Computed values

Compound  Symmetry  Functional  Result  lab value
Cu2 La1 Sn2  P4/nmm  r2SCAN  theoretical bandgap 0.00 eV  -
Hf1 Mg1 N2  I4<sub>1</sub>/amd  HSE06 with spin-orbit coupling where it matters, at 300 K  HSE06 electron DOS mass 0.36 m_e  -
Fe1 Ge4 Mn3 Sc1 Y1  Pmm2  r2SCAN  V/N 17.1 Å3/atom  -
La2 Ni1 Rh1  Amm2  r2SCAN  E<sub>form</sub> -0.53 eV atom⁻¹  -
NiAs-type platinum monobismuthide (20-21) surface  P6<sub>3</sub>/mmc  r2SCAN  γ<sub>surf</sub> 0.78 J/m²  -
Ba1 Mo4 O16 Sm2  C2/c  HSE06  E<sub>form</sub> -2.54 eV atom⁻¹  -
Ba4 O9 Ta2  P321  HSE06  V/N 17.3 Å3/atom  Ba4 O9 Ta2 (P63/m): volume 17.83 Å³/atom (diffraction)
Cd1 Te3 Zn2  Cc  HSE06+D3  theoretical E<sub>g</sub> (direct) 2.13 eV; theoretical band gap in the presence of spin-orbit coupling 1.83 eV; mass density 5.90 g/cm³; E<sub>compound</sub> − E<sub>competing</sub> phases 6 meV atom⁻¹  -
Co1 Mn6 Ru1  Cmmm  r2SCAN  magnetization M 1.11 μ_B/atom  -
Cs2NaInBr6  Fm-3m  r2SCAN+rVV10  magnetization M 0.00 μ_B/atom  -
Bi1 Se3 Si1  P-31m  r2SCAN+D3  theoretical minimum vertical gap of the isolated monolayer minus its band gap 0.27 eV; ionisation energy of a free-standing layer 5.98 eV; work function difference ΔΦ between the two faces of a free-standing layer 0.00 eV; theoretical band gap shift of the free-standing single layer relative to the bulk 0.89 eV; net sheet magnetisation of a free-standing layer 0 μB per nm²  -
N2 Nb1 Sm1 (011) surface  Pnma  r2SCAN  γ<sub>surf</sub> 1.76 J/m²  -
ordered Ag<sub>2</sub>Mg<sub>0.875</sub>Cd<sub>0.125</sub>O<sub>4</sub>  I-4  HSE06  E<sub>form</sub> -0.51 eV atom⁻¹  -
Ag2HgSiSe3S  P1  r2SCAN  magnetization M 0.00 μ_B/atom  -
SrSbSe3  P212121  HSE06  theoretical E<sub>g</sub> (direct) 1.02 eV  -
Pt2 Rh5  I4/mmm  r2SCAN  degree of elongation of the equilibrium particle shape 1; flatness of the minimum-surface-energy crystal shape 1.21; mean specific surface energy of the Wulff polyhedron 2.14 J/m²; formation energy of a 5 nm nanoparticle 0.232 eV atom⁻¹; equilibrium morphology sphericity 0.94  -